Compound & Symmetry & System & Functional & Remark & Result & experiment \\
\hline
monoclinic AsGaSc2N4 & Pm & - & MACE-MPA-0 (machine-learned potential) & - & wavenumber of the lowest-lying optical phonon at the Brillouin zone centre (negative if imaginary) 81.91 cm^-1 & - \\
LiPb & Fd-3m & - & PET-OMat-S (machine-learned potential) & - & E_f -0.19 eV/atom & LiPb (β-brass type, Pm-3m): formation enthalpy = -61.2 kJ/mol (298 K) \\
trigonal ZnMg2O3 & P-3m1 & -1.2% biaxial strain in the (0001) plane & r2SCAN & - & volume per atom 9.2 Å³/atom & - \\
tetragonal Al3P2As & I-4m2 & - & LDA & - & volume per atom 20.9 Å³/atom & - \\
orthorhombic Nb2Ti3C2N3 & Imm2 & -0.75% biaxial strain in the (001) plane & MACE-MPA-0 (machine-learned potential) & - & volume per atom 10.2 Å³/atom & - \\
hexagonal HCdSCl & P63mc & - & HSE06@PBE & - & calculated band-gap energy 3.53 eV & - \\
ZnSe & - & - & PBEsol+D3(BJ) & - & elastic Debye temperature θ_D 244.0 K & Debye temperature = 278 K (sphalerite, 0 K) \\
PtHfS2Te2 & - & freestanding sheet, +3% uniaxial strain in its plane, at right angles to a shortest lattice vector, other dimensions held & PBE & doubtful & mean density of states in a window of roughly ±0.2 eV centred on E_F 0.195 states/eV per atom & - \\
Fe3NiN & Pm-3m & at 3 GPa & MACE-MPA-0 (machine-learned potential) & - & volume per atom 10.4 Å³/atom & - \\
tetragonal CoFeCeGe2 & I-4m2 & +2% biaxial strain in the (001) plane & PBEsol & - & strain perpendicular to the (001) plane -1.715 % & - \\
wadsleyite (Mg2SiO4) & Imma & -0.5% uniaxial strain along [001] & PBEsol & - & volume per atom 9.6 Å³/atom & unstrained Mg2SiO4 (Imma): volume = 9.62 Å³/atom (diffraction) \\
trigonal Hg6S2Se3Te & P3m1 & - & PET-MAD-S 1.6 (machine-learned potential) & - & G_H 13.54 GPa; Hill-averaged Young's modulus 37.03 GPa; elastic stiffness constant C11 64.88 GPa; elastic stiffness constant C12 39.33 GPa; elastic stiffness constant C13 32.96 GPa; elastic stiffness constant C33 80.08 GPa & - \\
Ge7SiC8 & P3m1 & +1.6% biaxial strain in the (0001) plane & LDA & - & mean density of states in a window of roughly ±0.4 eV centred on E_F 0.172 states/eV per atom & - \\
hexagonal Cr6BSnSi & P-6 & - & PET-OMat-S (machine-learned potential) & without LO-TO splitting & highest Γ-point phonon frequency 655 cm^-1 & - \\
C5Si9 & R3m & - & PET-OMAD-S (machine-learned potential) & - & volume per atom 12.3 Å³/atom & - \\
ScNiBi & F-43m & on the lattice of ScNiSb & WC & - & highest spin moment of any atom 0.000 μB & - \\
monoclinic NbTa3ZrHfC6 & Cm & +0.75% uniaxial strain along [001] & PBEsol & - & mean density of states in a window of roughly ±0.4 eV centred on E_F 0.300 states/eV per atom; E_strain 0.895 meV atom⁻¹; longitudinal stress in uniaxial tension (+) or compression (−) 3.618 GPa & - \\
rhombohedral GaInCdO4 & R3m & - & PBEsol & - & volume per atom 12.7 Å³/atom & - \\
tetragonal TiZrBa2O6 & P4/mmm & +1% uniaxial strain along [110] & rigid-ion Morse (force field) & - & volume per atom 13.8 Å³/atom & - \\
trigonal Ti3SrBa2O9 & P-3m1 & - & WC & - & calculated direct gap E_g,dir 1.951 eV & - \\
monoclinic Ni2Pd2GeSi3 & Pm & +1.5% biaxial strain in the (010) plane, other dimensions held & LDA & - & mean density of states in a window of roughly ±0.2 eV centred on E_F 0.264 states/eV per atom; E_strain 6.925 meV atom⁻¹; ⟨σ_∥⟩ (tension positive) 5.336 GPa & - \\
rhombohedral GeCrTe3 & R-3 & -1% biaxial strain in the (0001) plane & LDA & - & highest spin moment of any atom 3.420 μB & unstrained GeCrTe3 (layered van der Waals crystal, ferromagnetic, R-3): ordered moment = 3 μB (single crystal, for Cr, 10 K, magnetization) \\
InGa2N3 & P3m1 & +2.4% uniaxial strain along [1-100], other dimensions held & HSE06@PBE & - & calculated direct gap E_g,dir 1.388 eV & - \\
monoclinic Ta2HfMgO8 & P2 & - & PBEsol & - & bulk modulus 172 GPa & - \\
AlTaO4 & Pbcn & - & HSE06@PBE & - & calculated direct gap E_g,dir 5.325 eV & - \\
orthorhombic AlInN2 & Pna21 & - & r2SCAN & - & first-shell N bond distance (max.) 1.903 Å & - \\
rhombohedral SnBi2PbO6 & R32 & at 7.5 GPa & PBE0@PBE & - & calculated direct gap E_g,dir 2.310 eV & - \\
rhombohedral Sn2InAgLi4 & R-3m & - & PET-OMat-S (machine-learned potential) & - & volume per atom 18.6 Å³/atom & - \\
rhombohedral AlSc3O6 & R-3 & - & PBE & doubtful & hole effective mass (harmonic mean over directions) 2.705 m₀ & - \\
rhombohedral HfZn2SiO6 & R3 & - & PBE & - & CBM effective mass 0.36 m₀ & - \\
Mn3SeO6 & R3 & on the lattice of Mn3TeO6 & LAK & - & highest spin moment of any atom 4.511 μB & - \\
Ga5AlN6 & R3 & -2.4% biaxial strain in the (0001) plane, other dimensions held & HSE06@PBE & - & calculated direct gap E_g,dir 3.854 eV & - \\